Task: estimate the DFT-r2SCAN result for a 2D form of MoSSe (double layer, interlayer rotation 180°, S at the Mo top site) (remark: doubtful).
Answer: electron affinity 3.7 eV

Task: estimate the DFT-PBEsol result for Ba2AsPBr2 in P1, No. 1 (superlattice period 1 + 1).
Answer: mean distance from P to its 2 nearest neighbours 2.720 Å

Q: What does DFT-r2SCAN give for AgInTe2 in I-42d, No. 122?
A: The hole mass (harmonic mean over directions) is 0.148 m_e.

Q: What does SevenNet-l3i5 (machine-learned potential) give for ScInGa2O6 in R3, No. 146 (superlattice period 1 + 1)?
A: The elastic Debye temperature is 500.4 K.

Task: estimate the DFT-r2SCAN result for Ag2Se in Fm-3m.
Answer: formation energy -0.1 eV/atom
Measurements on Ag2Se (P212121) find a formation enthalpy of -43 kJ/mol (298 K, thermochemical tables).

Task: estimate the PET-OMAD-S (machine-learned potential) result for CdHgZn2S2Se2 in P3m1, No. 156 (superlattice period 2 + 2).
Answer: formation energy -0.6 eV/atom

Q: What does DFT-r2SCAN give for HCdOCl in P6_3mc, No. 186?
A: The formation energy is -1.3 eV/atom.
In experiments on it, the formation enthalpy is -498 kJ/mol (powder, 298 K, observed value from the National Bureau of Standards thermochemical tables).

Task: estimate the DFT-PBE result for ordered AlAs0.5P0.5 in P-4m2, No. 115 (superlattice period 2 + 2).
Answer: density 2.996 g/cm³, mean distance to the nearest neighbour 2.425 Å, lattice constant a 3.974 Å, lattice constant c 11.22 Å, mean distance from P to its 4 nearest neighbours 2.402 Å and mean distance from As to its 4 nearest neighbours 2.463 Å

Q: What does DFT-PBE give for SnSi2CGe2 in Imm2, No. 44?
A: The volume is 20 Å³/atom.

Q: What does SevenNet-l3i5 (machine-learned potential) give for Zn2AlInP2S2 in R3m, No. 160 (superlattice period 1 + 1)?
A: The shear modulus (Hill average) is 27.94 GPa, the Young's modulus (Hill average) is 73.17 GPa, the elastic constant C11 is 101.8 GPa, the elastic constant C12 is 40.33 GPa, the elastic constant C13 is 40.90 GPa and the elastic constant C33 is 131.5 GPa.

Q: What does PBE+D3(BJ) give for a 2D form of PtSe2?
A: The electron affinity is 4.3 eV.

Q: What does DFT-r2SCAN give for YCu2SiGe in I4mm?
A: The density of states within about 0.4 eV of the Fermi level is 0.213 states/eV per atom.

Task: estimate the DFT-r2SCAN result for In4AsPSb2 in Pm, No. 6 (superlattice period 1 + 1).
Answer: volume 31 Å³/atom

Q: What does DFT-PBEsol give for Co3Ni3N2 in P312 (2 + 2 superlattice)?
A: The formation energy is -0.1 eV/atom.

Task: estimate the revPBE result for TaVC in P3m1, No. 156.
Answer: density of states within about 0.4 eV of the Fermi level 0.498 states/eV per atom

Q: What does PET-OMat-S (machine-learned potential) give for Mg2Cu2SnSb in P-4m2, No. 115 (superlattice period 1 + 1)?
A: The bulk modulus is 67 GPa.